First-principles data

tetragonal perovskite strontium stannate, under uniaxial strain of -3.6% in the [110] direction | rMS-RPBEl | calculated energy band gap: 2.4 eV; vs measured: unstrained SrSnO3 (Pnma): band gap = 4.16 eV
tetragonal Hf3VRh4 (I4/mmm, no. 139), with the lattice vectors of Nb3VRh4 | DFT-HSE06 | calculated energy band gap: 0.0 eV
orthorhombic HfRh5 (Cmmm, no. 65), P = 2 GPa | DFT-PBEsol | calculated energy band gap: 0.0 eV
Y3IrCuNiAl3 (P-6) | DFT-HSE06 | calculated energy band gap: 0.0 eV
tetragonal FeAu8 (I4/mmm, no. 139) | PBEsol+DMFT | calculated energy band gap: 0.0 eV
trigonal mercuric chloride (P-3m1, no. 164) | GW (G₀W₀@PBEsol) | calculated energy band gap: 3.5 eV; vs measured: HgCl2 (Pnma): band gap = 4.4 eV
Ag5Li4 (I4/mmm) | DFT-PBEsol | calculated energy band gap: 0.0 eV
Fe2MnNi4 (Imm2) | DFT-HSE06 | calculated energy band gap: 0.0 eV
triclinic AgSnCl3 (P1, no. 1) | TASK | calculated energy band gap: 3.9 eV
triclinic C18H10Cl2O2S2 (P-1, no. 2), P = 4 GPa | HSE06+D3 | calculated energy band gap: 1.9 eV; vs measured: C18H10Cl2O2S2 (P-1) at ambient pressure: optical gap = 2.08 eV (295 K, optical spectroscopy)
Li4MgP2 (R-3m) | DFT-PBEsol | calculated energy band gap: 0.7 eV
stannite Ag2ZnSiSe4 | CAM-B3LYP | calculated energy band gap: 4.0 eV
rhombohedral ScInGaCoO6 (R3, no. 146) | DFT (LDA) | calculated energy band gap: 1.2 eV
rhombohedral CdScSbS (R3m, no. 160) | B3PW91 | calculated energy band gap: 1.5 eV
C16H10ZnN4O2 (P-1), at 6 GPa | HSE06+D3 | calculated energy band gap: 3.1 eV
monoclinic Cu2CdIn2Se5 (Cm, no. 8), -1.6% (001) biaxial strain | DFT-HSE06 | calculated energy band gap: 0.6 eV
C4O2Se4 (P21/c), at 6 GPa | DFT (LDA) | calculated energy band gap: 1.7 eV
hexagonal RbCuSe (P6_3/mmc, no. 194) | DFT-HSE06 | calculated energy band gap: 1.3 eV
ZnTi2O4 (Fd-3m), -1% biaxial strain in the (111) plane | SOGGA | calculated energy band gap: 0.0 eV
Na2La2SbCl5 (I4/mmm), at 1 GPa | PBE0-1/3 | calculated energy band gap: 1.4 eV
monoclinic C4H7I2NO2 (Cc, no. 9) | DFT-PBEsol | calculated energy band gap: 2.1 eV
tetragonal calcium carbide (I4/mmm, no. 139) | GW (G₀W₀@LDA) | calculated energy band gap: 3.1 eV
monoclinic AgAu3Ge (C2/c, no. 15) | DFT-r2SCAN | calculated energy band gap: 0.0 eV
tetragonal AgAl3P2Se2 (P-4m2, no. 115) | DFT-r2SCAN | calculated energy band gap: 1.7 eV
rhombohedral Rb4TlH5 (R-3m, no. 166) | DFT-HSE06 | calculated energy band gap: 1.2 eV
rhombohedral RbCl3 (R-3m, no. 166) | DD-r2SCANH | calculated energy band gap: 6.2 eV
tetragonal LaFe2Zn2C (P4/mmm, no. 123) | DFT-PBEsol | calculated energy band gap: 0.0 eV
hexagonal Hf2ZrW3N6 (P-62m, no. 189) | DFT-HSE06 | calculated energy band gap: 0.0 eV
monoclinic CaTl2I4 (C2/m, no. 12) | DFT-HSE06 | calculated energy band gap: 3.7 eV
Hf2Ir2Co2InGa (P-4m2), P-4m2 order with 67% unlike pairs | HLE17 | calculated energy band gap: 0.0 eV
BiFeO3 (R3m) | optB88-vdW | calculated energy band gap: 0.0 eV
monoclinic Hf3VC3N (Cm, no. 8), with the lattice vectors of Ti3VC3N | HSEsol | calculated energy band gap: 0.0 eV